crystal & symmetry & system & method & result & observed \\
\hline
Tb$_{2}$CdTe$_{4}$ & Fd$\bar{3}$m & - & r2SCAN meta-GGA & density 6.23 g/cm³; energy above competing phases 21 meV/atom & - \\
CsBa$_{2}$TaNb$_{2}$O$_{10}$ & P4/mmm & - & r2SCAN meta-GGA & formation energy -3.1 eV per atom & - \\
B4AsP3 & Pmn21 & interstitial H & the study of a defect (r2SCAN, against HSE06's band edges) & defect's formation energy in mid-gap, under the growth that favours it 3.07 eV & - \\
CdZnSn$_{2}$O$_{6}$ & P$\bar{1}$ & - & the study of doping limits (r2SCAN, against HSE06's band edges) & n-type doping limit below the conduction-band bottom -1.17 eV; p-type doping limit above the valence-band top 1.72 eV & - \\
K$_{2}$Na$_{2}$TlHg$_{2}$VS$_{8}$ & P2 & - & r2SCAN+rVV10 & formation energy -0.9 eV per atom & - \\
Rb$_{5}$Ag$_{42}$ & P$\bar{3}$ & - & r2SCAN+rVV10 & volume 24 Å³ per atom & - \\
SrCu$_{2}$GeS$_{4}$ & P3$_{1}$21 & - & r2SCAN meta-GGA & volume 21 Å³ per atom & SrCu2GeS4 (P32): volume = 20.81 Å³/atom (diffraction) \\
Ca$_{2}$MgScAlSiS$_{8}$ & P2$_{1}$/m & - & r2SCAN meta-GGA & magnetic moment 0.0 μB per atom & - \\
Sr7Pt8GaOF47 & P1 & - & r2SCAN0 & theoretical least direct gap 4.56 eV; density 5.53 g/cm³; energy above competing phases 55 meV/atom & - \\
Na$_{4}$AgAsSe & Imma & - & r2SCAN meta-GGA & volume 24 Å³ per atom & - \\
LiF & Fm-3m & gap: HSE06, wavelength: 589, thickness: 500 & r2SCAN+rVV10 with independent particles and HSE06's gap & spread of the onset of absorption between polarisations 0.00 eV; absorption coefficient at 589 nm 0.00 per μm; limiting solar efficiency of a film 500 nm thick 0.0 %; electronic permittivity by independent particles 1.93; Abbe number 140.2 & electronic permittivity = 1.92 (rocksalt, long-wavelength electronic) \\
NaPb$_{12}$MoS$_{14}$ & R$\bar{3}$ & - & r2SCAN+rVV10 & volume 25 Å³ per atom & - \\
Ca3LaH9 & P-3m1 & neutral La vacancy & r2SCAN meta-GGA & change of the net moment by a vacancy 0.00 μB & - \\
ZnZr(PO$_{4}$)$_{2}$ & I$\bar{4}$m2 & - & HSE06 hybrid DFT & theoretical least direct gap 6.54 eV & - \\
sarcopside-type nickel phosphate & P2$_{1}$/c & (101) surface & r2SCAN+U & surface energy 0.8 J/m² & - \\
BaSrMn2O6 & P31m & - & r2SCAN meta-GGA & density 5.43 g/cm³; cohesive energy 5.33 eV/atom & - \\
chalcopyrite Ga$_{2}$AsP & I$\bar{4}$2d & interstitial hydrogen atom (H$_{i}$) & r2SCAN, against HSE06's band edges & defect's donor level, below the conduction-band bottom 1.01 eV; defect's acceptor level, above the valence-band top 1.03 eV; defect's deepest level, from the nearer band edge 1.01 eV; formation energy of interstitial H⁺ at the valence-band top 1.28 eV & - \\
Hf$_{4}$Zr$_{16}$O$_{37}$S & P1 & - & r2SCAN meta-GGA & bulk modulus 189 GPa & - \\
Cd$_{2}$SnSiP$_{4}$ & I$\bar{4}$ & - & HSE06 hybrid DFT & theoretical least direct gap 1.96 eV; theoretical band gap with spin-orbit coupling 1.95 eV & - \\
LiNi5Sn3 & P63/mcm & (0001) surface, no spin & r2SCAN meta-GGA & surface energy 1.1 J/m² & - \\
Zr$_{2}$In & P6$_{3}$/mmc & (10$\bar{1}$2) surface & r2SCAN meta-GGA & surface energy 1.6 J/m² & - \\
PbBi3Ge5O14(AsO4) & P1 & - & HSE06 hybrid DFT & volume 16 Å³ per atom & - \\
CaGaSiN$_{3}$ & Pmc2$_{1}$ & - & r2SCAN meta-GGA & theoretical least direct gap 3.49 eV & - \\
PbMg$_{4}$Zn$_{14}$Sn$_{3}$Te$_{2}$O$_{32}$ & C2 & - & HSE06 hybrid DFT & theoretical band gap with spin-orbit coupling 3.04 eV; density 6.07 g/cm³ & - \\